LDA (VWN) run on Zr2N (P42/mnm), on the lattice of Ti2N finished: density of states N(E) averaged over approximately E_F ± 0.2 eV = 0.524 states/eV per atom
DFT (PBEsol) run on RbVCl3 (P63/mmc), on the lattice of CsVCl3 finished: density of states N(E) averaged over approximately E_F ± 0.2 eV = 0.110 states/eV per atom, spin polarisation in the vicinity of the Fermi level = -5.99 %, largest atomic spin magnetic moment = 2.014 μB; vs expt.: unstrained RbVCl3 (P63/mmc): ordered moment 2.31 μB (for V, neutron diffraction)